compound; space group; case; method; remark; result; experimental value
LaNbO4; Cmc21; -; r²SCAN; -; volume 13.7 Å^3/atom; LaNbO4 (C2/c): volume 13.85 Å³/atom (diffraction)
AlGeO3; P63/mcm; start: r²SCAN, carriers: holes; G0W0@r2SCAN; -; "minimum directional hole effective mass (G₀W₀) 0.32 mₑ; maximum directional hole effective mass (G₀W₀) 1.64 mₑ; assured G0W0 hole DOS effective mass 0.90 mₑ; G0W0 Fermi surface complexity factor for holes 1.5; assured hole complexity factor (G0W0) 1.5"; -
orthorhombic F2O; Imm2, orthorhombic; -; r2SCAN+rVV10; -; compression modulus 9 GPa; -
rhombohedral C3N6Sc2; R-3c, rhombohedral; -; Boltzmann equation in r2SCAN; -; "wave-like tunneling fraction of the lattice thermal conductivity at room temperature from the Boltzmann transport equation with r2SCAN 9.68 %; r2SCAN Boltzmann-transport lattice thermal conductivity anisotropy (highest/lowest direction) at room temperature 1.64; r2SCAN phonon thermal conductivity κph in the direction of poorest heat conduction at room temperature 4.10 W/(m K); mean phonon Γ/ω at room temperature (r2SCAN BTE) 2.22 %; average lattice thermal conductivity at room temperature from the Boltzmann transport equation with r2SCAN 4.94 W/(m K)"; -
Mg3Cr2Si3O12; Ia-3d; -; r2SCAN+U; -; volume 9.8 Å^3/atom; volume 9.86 Å³/atom (diffraction)
TlBaVO4; Pnma; -; r²SCAN; -; "ρ 6.21 g cm⁻³; energy relative to competing phases -4 meV/atom; cohesion energy 5.47 eV atom⁻¹"; -
hexagonal BaNi9P5; P63/mmc, hexagonal; -; r²SCAN; -; "maximum phonon frequency ω_max at the Gamma point (no NAC) 479 cm-1; min. optical phonon freq. 82 cm-1; frequency of Ba vibrating in phase with its periodic images 102 cm-1"; -
orthorhombic B4Cr3Si; Pmmm, orthorhombic; -; r²SCAN; -; calculated bandgap 0.00 eV; -
tetragonal As2Se2SiZn3; P-4m2, tetragonal; -; r2SCAN+rVV10; -; compression modulus 73 GPa; -
tetragonal Cu2Te4TiZn; P-42m, tetragonal; temperature: 600, bands: hse06, carriers: holes, doping: 19; r2SCAN's bands fitted to HSE06's (with spin-orbit coupling); -; Eg used (HSE06+SOC) 1.86 eV; -
trigonal Hf18Li5MgN24(10-12) slab; P-3m1, trigonal; -; r²SCAN; -; E_surf 1.54 J/m²; -
LiLuMo3O8; P63mc; -; r2SCAN+U; -; volume 11.6 Å^3/atom; -
cubic N8TaZr6; Fm-3m, cubic; -; isotropic Eliashberg theory in r2SCAN; -; superconducting Tc within the isotropic approximation to Eliashberg theory 9.1 K; -
hexagonal AsSe3Y4; P63/mmc, hexagonal; spin-orbit: if heavy; r²SCAN; -; "ρph(300 K) along the best-conducting direction (r2SCAN, SOC-corrected where applicable) 24.97 μΩ cm; r2SCAN electrical resistivity anisotropy ratio (max/min, including any SOC correction) 2.67; Ziman resistivity ρe-ph at T = 77 K (r²SCAN plus SOC correction, if any) 5.18 μΩ cm; d ln ρe-ph/dT at room temperature (r2SCAN, SOC-corrected where applicable) 0.357 % per K; Drude relaxation time at room temperature (r2SCAN, with any spin-orbit correction) 14.3 fs; Drude plasma energy at the r2SCAN level, with any correction for the spin-orbit interaction 3.30 eV"; -
RuO2; Pa-3; -; r2SCAN, harmonic; -; "maximum phonon frequency (r2SCAN) 638 cm-1; softest cell-doubling zone-boundary phonon in r2SCAN (imaginary frequencies given as negative) 152 cm-1; upper edge divided by lower edge of the lowest-frequency gap in the r2SCAN phonon spectrum (set to 1 without a gap) 1.08; volumetric heat capacity at 298 K in the harmonic approximation (r2SCAN) 3.07 MJ/(m³·K)"; -
monoclinic Ge7P16Se7; Pm, monoclinic; -; r2SCAN+rVV10; -; "shear modulus 14 GPa; Young's modulus (Y) 37 GPa"; -
tetragonal AcO4Ta; I41/a, tetragonal; -; r²SCAN; -; formation energy -3.51 eV atom⁻¹; -
cubic N4Zr3; Fd-3m, cubic; -; r²SCAN; -; magnetization M 0.00 μB/atom; -
BaCr2Si2O7; Pnma; -; r2SCAN+U; -; magnetization M 0.00 μB/atom; -
orthorhombic Si2W; C222, orthorhombic; -; PBEsol; -; compression modulus 233 GPa; Si2W (I4/mmm): bulk modulus 222 GPa
orthorhombic ordered LuI0.5Br2.5; Fdd2, orthorhombic; -; r²SCAN; -; formation energy -2.00 eV atom⁻¹; -
orthorhombic Mg2NiPtSr8; Imm2, orthorhombic; -; r²SCAN; -; volume 37.2 Å^3/atom; -
monoclinic B2LaO6Y; P21/c, monoclinic; -; r²SCAN; -; compression modulus 92 GPa; -
WSbI; P63mc; (20-21) surface; r2SCAN+rVV10; may be polar; E_surf 0.41 J/m²; -